DFT results

Sr2CoVO6 (P4/mmm) was studied in PBEsol+U, where its net moment equals 0.2 μB/atom. CuInC2O6 (R-3) was studied in PBE (remark: doubtful: it includes the strain energy of another functional's geometry), where its energy of formation equals -1.2 eV/atom. As measured, VFe (Pm-3m) has a net moment of 0.41 μB/atom (roughly). VFe (Pm-3m) was studied in LDA, where its net moment equals 0.3 μB/atom. Al2B3N5 (Cm) (-1.5% biaxial strain in the (001) plane) was studied in LAK, where its theoretical band gap equals 3.4 eV. Within r2SCAN, Ta5NbC3 (Cm) (-3% biaxial strain in the (100) plane, other dimensions held) is found to have a density of states within about 0.2 eV of the Fermi level of 0.220 states/eV per atom, an energy relative to the unstrained cell of 54.50 meV/atom and a mean in-plane stress, positive in tension of -22.75 GPa. Experimentally, ZrSiTe (P4/nmm) has a volume of 21.58 Å³/atom (diffraction). zirconium silicon telluride (P4/nmm) was studied in optB88-vdW, where its volume equals 23 Å³/atom. Ba2TiSnSe6 (P4/mmm) was studied in PBEsol (remark: doubtful), where its density of states within about 0.2 eV of the Fermi level equals 0.423 states/eV per atom. SmNiGe3 (Cmmm) was studied in PBE, where its energy of formation equals -0.6 eV/atom. Ta2Ti2CN (Pm) was studied in MACE-MPA-0 (machine-learned potential) (remark: without LO-TO splitting), where its top optical phonon equals 591 cm-1. Within LDA, LiLaSb2O7 (I-4m2) (remark: doubtful: the gap is so narrow that the bands may be inverted) is found to have a mean electron mass of 0.24 m_e. LaNdH6 (R-3m) (+1.5% biaxial strain in the (0001) plane) was studied in PET-OMat-S (machine-learned potential), where its energy relative to the unstrained cell equals 2.913 meV/atom and its mean in-plane stress, positive in tension equals 2.909 GPa. Within LDA, K2Zn3N2Te (P6/mmm) (at 1.5 GPa) is found to have a change in volume of -3.786 %.